First-principles data

formula  space group  case  theory  remark  result  measured
InSn  No. 166  -  DFT (PBEsol)  -  ΔEf 0.0 eV atom⁻¹  -
anatase HfO₂  -  -  PET-OMAD-S (machine-learned potential)  -  average volume per atom 14 Å³ per atom  HfO2 (P21/c): volume = 11.53 Å³/atom (diffraction)
SnSi₄C₃Ge₂  No. 156  at a pressure of 5 GPa  GFN1-xTB (tight binding)  -  DOS within ~0.2 eV of EF 0.107 states/eV per atom  -
ordered Ge₂.₅Si₀.₅C  No. 160  (0001) in-plane biaxial strain of -1%  DFT (PBE)  -  DOS within ~0.2 eV of EF 0.103 states/eV per atom; strain-induced change in total energy 2.117 meV atom⁻¹; direction-averaged in-plane stress σip (positive for tension) -1.831 GPa  -
HfNbZr2S8  C222  -  PET-MAD-S 1.6 (machine-learned potential)  -  frequency of the lowest Γ-point optical mode (negative values denote imaginary frequencies) -27.86 cm⁻¹  -
SrPbTi2O6  P4/mmm  -2% uniaxial strain along [001]  DFT (PBE)  -  mean strain normal to the load axis 0.558 %  -
diamond-cubic Ge  No. 227  -  DFT (PBEsol)  -  average volume per atom 23 Å³ per atom  volume = 22.63 Å³/atom (298 K, diffraction)
SnGeScSb₃Te₈  No. 6  -  PET-OMat-S (machine-learned potential)  -  average volume per atom 32 Å³ per atom  -
PbSi₁₁  No. 156  -  SevenNet-l3i5 (machine-learned potential)  -  frequency of the lowest Γ-point optical mode (negative values denote imaginary frequencies) 36.84 cm⁻¹  -
h-ScN  -  -  PBEsol0  -  calculated smallest direct gap 2.913 eV  ScN (rock-salt, Fm-3m): smallest direct gap = 2.1 eV
CrCl3  -  sheet  DFT (PBE)  -  average nearest-neighbor distance 2.357 Å; thickness d from the bottommost to the topmost atom 2.672 Å; unit-cell parameter a 6.050 Å; average Cl-site bond length (2 nearest neighbors) 2.357 Å  -
Ti₂CN  No. 25  uniaxially strained by +0.8% along [010]  r2SCAN meta-GGA  -  longest center-to-vertex distance in the C coordination polyhedron 2.189 Å; mean strain normal to the load axis -0.145 %  -
SnZn₄O₅  No. 44  -  MACE-MPA-0 (machine-learned potential)  -  ΔEf -1.4 eV atom⁻¹  -
rocksalt SrTe  -  (001) biaxial strain, ε∥ = +3%, ε⊥ = 0  DFT (PBEsol)  -  frequency of the lowest Γ-point optical mode (negative values denote imaginary frequencies) 95.33 cm⁻¹; one-third of the trace of the high-frequency dielectric tensor 6.028  -
ordered EuSe₀.₅Te₀.₅  No. 123  -  DFT (PBE)  -  average vF 1.459 10⁵ m/s; largest on-site spin moment 6.791 Bohr magnetons  -
2H-SiC  No. 186  wurtzite-type initial configuration  GFN1-xTB (tight binding)  -  VRH shear modulus G 132.9 GPa; E_Hill 327.2 GPa; ΔE (vs. P6̄m2 phase) -375.1 meV atom⁻¹; polycrystalline Poisson's ratio ν (Hill average) 0.231; empirically predicted hardness HV 20.07 GPa  SiC (alpha, P63mc): shear modulus = 186 GPa (293 K), Knoop hardness = 2480 kgf/mm² (abrasive grade, about 98% SiC); SiC (α (mainly 6H), P63mc): Poisson's ratio = 0.16 (ceramic, pressureless sintered with B, residual graphite, density 3.163 g/cm3, ultrasonic wave speeds); SiC (α, P63mc): Young's modulus = 490 GPa (single crystal, whisker, tensile modulus along whisker axis)
fluorite-type SrCl2  Fm-3m  -2% biaxial strain in the (001) plane  DFT (PBEsol)  -  calculated band gap Eg 5.2 eV  unstrained SrCl2 (Fm-3m): band gap = 7.5 eV (Cl K and L2)
Ba₄HfV₃O₁₂  No. 65  -  PBE+U  -  unit-cell parameter a 7.979 Å; b-axis length 16.41 Å; cell parameter along the c axis 4.086 Å  -
HgMnTe₂  No. 164  -  DFT-LDA  doubtful: it relaxed to a cell whose proportions differ from the given one's by over 8%  magnetization M 0.8 Bohr magnetons per atom  -
SbGaAlP₃  No. 156  -  DFT (PBEsol)  -  average volume per atom 23 Å³ per atom  -
LaAgCoGe₂  No. 119  -  RPBE  doubtful: it includes the strain energy of another functional's geometry  ΔEf -0.3 eV atom⁻¹  -
TiMoS₄  No. 187  -  rev-vdW-DF2  -  average volume per atom 18 Å³ per atom  -
Ti2VWSi8  C222  -  DFT (PBEsol)  -  DOS within ~0.4 eV of EF 0.360 states/eV per atom  -
Fe₃S₄  No. 216  -  DFT (PBEsol)  -  ΔEf -0.5 eV atom⁻¹  -